First-principles data

Formula  Space group  Case  Method  Atomic volume [Å³/atom]  experiment
YNi2Si2  I4/mmm  +1% uniaxial strain along [001]  PET-OMat-S (machine-learned potential)  15.0  unstrained YNi2Si2 (I4/mmm): volume 14.97 Å³/atom (diffraction)
rhombohedral GaSc3N4  #166  -  PBEsol  10.7  -
orthorhombic GaInAsSb  #25  -  PBE  29.8  -
rhombohedral Ga3In2NAs4  #160  -  PET-MAD-S 1.6 (machine-learned potential)  22.3  -
CsKCa2As2  Pmmm  -  LDA  35.8  -
cubic Sn3SiGe4  #215  under biaxial strain of -2.4% in the (001) plane  MACE-MPA-0 (machine-learned potential)  26.3  -
monoclinic Au3NaS2  #12  -  PET-MAD-S 1.6 (machine-learned potential)  23.5  -
tetragonal Ag2CrRu2  #139  at p = 7.5 GPa  PBEsol  13.9  -